Simulation summary

orthorhombic chromium antimony trisulfide (CrSbS3) (space group Pnma), transition: Curie by PBE linear response, mean field -> mean-field TC from linear-response exchange parameters 172 K
Fe3Si (space group Pm-3m), transition: Curie by PBE linear response, mean field -> mean-field TC from linear-response exchange parameters 1308 K
cubic Fe7 Sn1 (space group Im-3m), transition: Curie by PBE linear response, mean field -> mean-field TC from linear-response exchange parameters 1631 K
FeIrGe (space group F-43m), transition: Curie by PBE linear response, mean field -> mean-field TC from linear-response exchange parameters 882 K
trigonal Bi1 Mn2 Sb1 (space group P-3m1), transition: Curie by r²SCAN linear response, mean field -> mean-field TC from linear-response exchange parameters 777 K
CsCoFeO4 (space group I-4), transition: Curie by r²SCAN linear response, mean field -> mean-field TC from linear-response exchange parameters 2410 K
triclinic Fe1 Mn2 Ni1 O6 (space group P1), transition: Curie by r²SCAN linear response, mean field -> mean-field TC from linear-response exchange parameters 759 K
orthorhombic Fe1 Mn1 Rb1 S3 (space group C2221), transition: Curie by r²SCAN linear response -> mean-field TC from linear-response exchange parameters 1980 K, linear-response Curie–Weiss temperature ΘCW -2849 K, energy width of the spin-wave dispersion from a linear-response (LR) calculation 242 meV
tetragonal Mn1 Nb1 O4 (space group I41md), transition: Curie by PBE+U linear response, mean field -> mean-field TC from linear-response exchange parameters 193 K
tetragonal Br2 Co1 I2 K2 (space group P-4), transition: Curie by r²SCAN linear response, mean field -> mean-field TC from linear-response exchange parameters 2.0 K
triclinic F5 Fe1 Pd1 (space group P-1), transition: Curie by r²SCAN linear response -> mean-field TC from linear-response exchange parameters 539 K, linear-response Curie–Weiss temperature ΘCW -350 K, energy width of the spin-wave dispersion from a linear-response (LR) calculation 162 meV
monoclinic lanthanum manganite (LaMnO3) (space group P21/c), transition: Curie by r²SCAN+U linear response -> mean-field TC from linear-response exchange parameters 747 K, linear-response Curie–Weiss temperature ΘCW 746 K, energy width of the spin-wave dispersion from a linear-response (LR) calculation 186 meV, magnon stiffness (linear response) 262 meV Å² [lab value: LaMnO3 (Pnma): Curie-Weiss temperature 52 K]
inverse Heusler Fe2CoSi (space group F-43m), transition: Curie by r²SCAN linear response -> mean-field TC from linear-response exchange parameters 1495 K, linear-response Curie–Weiss temperature ΘCW 1261 K, energy width of the spin-wave dispersion from a linear-response (LR) calculation 993 meV, magnon stiffness (linear response) 616 meV Å²
tetragonal Co9 H1 (space group I4/mmm), transition: Curie by PBE linear response, mean field -> mean-field TC from linear-response exchange parameters 1803 K
tetragonal B1 Be1 Fe4 (space group P4/nbm), transition: Curie by PBE linear response, mean field -> mean-field TC from linear-response exchange parameters 1228 K
tetragonal Co3 Ge2 Mn2 Ni1 (space group I-42d), transition: Curie by PBE linear response, mean field -> mean-field TC from linear-response exchange parameters 1188 K
cubic C1 Co3 Mn1 (space group Pm-3m), transition: Curie by r²SCAN linear response -> mean-field TC from linear-response exchange parameters 1174 K, linear-response Curie–Weiss temperature ΘCW 1024 K, energy width of the spin-wave dispersion from a linear-response (LR) calculation 554 meV, magnon stiffness (linear response) 392 meV Å²